Calculated properties

Compound	Symmetry	System	experiment	Theory	Remark	Result
SrZn2In	F-43m	-	-	vdW-DF3-opt2	doubtful	mean Fermi velocity ⟨v$_F$⟩ 9.923 10⁵ m/s
IrRu3	Pm-3m	-	-	DFT (PBEsol)	-	density of electronic states g(E) within roughly 0.2 eV on either side of the Fermi level 0.944 states/eV per atom; mean Fermi velocity ⟨v$_F$⟩ 6.260 10⁵ m/s; direction-averaged ω$_p$ 9.730 eV; ρ × λ (directional average) 4.134 10⁻¹⁶ Ω m²
Al1 V1	Cmmm	-	-	DFT (LDA)	-	density of electronic states g(E) within roughly 0.2 eV on either side of the Fermi level 0.606 states/eV per atom; mean Fermi velocity ⟨v$_F$⟩ 3.806 10⁵ m/s
In2C3N6	C2/m	on the lattice of Y2C3N6	-	DFT (r2SCAN)	doubtful	average high-frequency dielectric constant 5.615; directionally averaged long-wavelength refractive index 2.370
RbK4AuP2	R-3m	-	-	hybrid DFT (HSE06)	-	a-axis length 5.661 Å; c-axis lattice parameter 26.87 Å; calculated density 3.345 g/cm³; average nearest-neighbor distance ⟨d$_{NN}$⟩ 3.027 Å
Ba2Cu2Cd2S5	C2/m	-2% uniaxial strain along [001]	unstrained Ba2Cu2Cd2S5 (C2/m): band gap 2.21 eV (UV-vis diffuse reflectance)	DD-RSH-CAM+SOC	-	calculated band gap E$_g$ 2.69 eV
In1 Rb1 S2	I$\bar{4}$m2	-	-	DFT (PBEsol)	-	low-frequency dielectric constant 10.1
TaTiMo10	C2/m	-	-	DFT (r2SCAN)	-	E$_f$ -0.11 eV atom⁻¹